Crystal & Space group & System & Theory & Remark & Result & measured \\
\hline
Ca1 N1 O2 Ta1 & P4mm & - & HSE06 hybrid DFT & - & computed direct band gap 3.641 eV & Ca1 N1 O2 Ta1 (perovskite, Pnma): band gap 2.4 eV \\
BaCsI$_3$ & Cmcm, no. 63 & - & evGW@r²SCAN & - & computed direct band gap 6.695 eV & - \\
CdHg$_2$Mg$_2$S$_8$Zn$_3$ & Pm, no. 6 & - & LAK & - & computed direct band gap 1.685 eV & - \\
beta-PbO & Pbcm & +1.2% biaxial strain in the (100) plane & revTPSS & - & computed direct band gap 2.288 eV & unstrained PbO (P4/nmm): smallest direct gap 2.84 eV (300 K, optical absorption) \\
CdHg$_3$Te$_4$ & I$\bar{4}$2m, no. 121 & - & HISS+SOC & - & computed direct band gap 0.345 eV & - \\
Ge$_2$SiSn$_2$ & R3m, no. 160 & - & HSE06 hybrid DFT & doubtful & computed direct band gap 0.387 eV & - \\
In8P7Sb & P-4m2 & - & TASK & - & computed direct band gap 1.287 eV & - \\
powellite (CaMoO$_4$) & - & under +6.75% shear between [110] and [001] & ωB97X & - & computed direct band gap 10.19 eV & unstrained CaMoO4 (I41/a): band gap 3.87 eV (powder, optical band gap) \\
Al$_2$O$_5$Si & Pnnm, no. 58 & under 8 GPa & GW (G0W0 from HSE06) & - & computed direct band gap 8.404 eV; median photon energy hν for optical transitions 17.17 eV & Al2O5Si (andalusite, Pnnm) at ambient pressure: band gap 9.2 eV (300 K, normal-incidence specular reflectance) \\
C$_{10}$HgMn$_2$O$_{10}$ & P$\bar{1}$, no. 2 & +4.5% biaxial strain parallel to (010), zero out-of-plane strain & r²SCAN+rVV10 & - & computed direct band gap 3.085 eV & - \\
SrMg2P2O8 & R3m & - & r2SCAN meta-GGA & - & computed direct band gap 4.612 eV & - \\
Bi$_2$S$_3$ & P31c, no. 159 & +1.6% biaxial strain parallel to (0001) & MN12-SX & - & computed direct band gap 1.888 eV & Bi2S3 (Pnma): smallest direct gap 1.7 eV (electrodeposited film) \\
Cs2KYBr6 & Fm-3m & +3.6% biaxial strain in the (001) plane & evGW0@PBEsol & - & computed direct band gap 6.715 eV & - \\
B8 BeSe & - & under 6 GPa & evGW0@r²SCAN & - & computed direct band gap 3.611 eV & BeSe (zincblende, F-43m) at ambient pressure: smallest direct gap 5.5 eV (direct gap at zone centre) \\
Zn2STe & I-42d & - & DFT (PBEsol) & - & computed direct band gap 1.444 eV & - \\
α-PbO2-type SnO2 & Pbcn & -1.5% biaxial strain in the (100) plane & SCAN & - & computed direct band gap 2.089 eV & SnO2 (Pbcn): band gap 3.74 eV (film, optical transmission) \\